First-principles data

According to r2SCAN with the gap of HSE06, with independent particles, Ni2ZnO4 in I4_1/a has an extinction coefficient κ of the film at a wavelength of 248 nm of 1.42 and a refractive index n of the film at 248 nm of 2.33.
According to HSE06, SnHgAg2Te4 in I-42m (remark: without spin-orbit coupling) has a calculated electronic band gap of 0.3 eV.
At the Boltzmann equation in r2SCAN level, chalcopyrite cadmium silicon arsenide in I-42d shows a coherence fraction κC/(κP + κC) at 300 K from r2SCAN BTE calculations of 2.00 %, a lattice thermal conductivity anisotropy ratio κ_max/κ_min at 300 K (BTE, r2SCAN) of 1.12, a lattice thermal conductivity along the least conductive direction at 300 K (BTE, r2SCAN) of 7.15 W m⁻¹ K⁻¹, an average relative linewidth ⟨Γ/ω⟩ at 300 K from the r2SCAN phonon Boltzmann equation of 1.00 %, a Tr(κL)/3 at 300 K from DFT (r2SCAN) and the Boltzmann transport equation of 7.71 W m⁻¹ K⁻¹ and an isotropically averaged lattice contribution to the thermal conductivity for a crystallite size of 20 nm at 300 K (DFT, r2SCAN) of 1.65 W m⁻¹ K⁻¹.
At the HSE06 level, Ti12Na2O25 in P1 shows a net spin moment of 0.0 μB/atom.
At the r2SCAN+rVV10 level, the Zr2HfN4(101) surface in Pnma shows a surface energy of 2.1 J m⁻².
At the r²SCAN level, RaCa2Y6O12 in P-6 shows a formation enthalpy of -3.6 eV atom⁻¹.
According to HSE06, chromium sulfide bromide (CrSBr) in F-43m has a calculated electronic band gap of 2.3 eV. Measurements on CrSBr (Pmmn) find an optical gap of 1.34 eV (295 K, exciton resonance from polarised reflectance).
At the DD-r2SCANH with spin-orbit coupling level, InVO4 in Cmcm shows a bandgap difference (lowest direct − fundamental, DD-r2SCANH) of 0.00 eV.
According to the Boltzmann equation for a metal (on r2SCAN's electron-phonon coupling, with PBEsol's spin-orbit correction), HgTi2N in P6_3/mmc has an electronic mean free path ℓ at T = 300 K from r²SCAN, with any spin–orbit coupling correction included of 7.5 nm, a ρph(300 K) of 20.67 μΩ cm, a 300 K resistivity of 8-nm-wide square nanowires from r2SCAN, corrected for spin-orbit interaction where applicable of 30.5 μΩ cm, an electron Drude lifetime τD at T = 300 K from r2SCAN, with spin–orbit correction if any of 14.7 fs, a ratio of worst-direction to best-direction resistivity in r2SCAN, after any SOC correction of 1.69 and a lowest principal value of ρe-ph at 300 K from r2SCAN with any correction for spin-orbit interaction of 17.86 μΩ cm.
According to r2SCAN+rVV10, AgLa4Te3 in P2/c has an incompressibility of 57 GPa.
At the HSE06 level, ν-neodymium orthoborate shows a highest principal lattice thermal conductivity at 300 K from the Peierls–Boltzmann equation with the HSE06 hybrid functional of 4.18 W m⁻¹ K⁻¹.
At the HSE06 level, Be3ZnSe4 in P-43m shows a calculated lowest direct bandgap of 3.56 eV.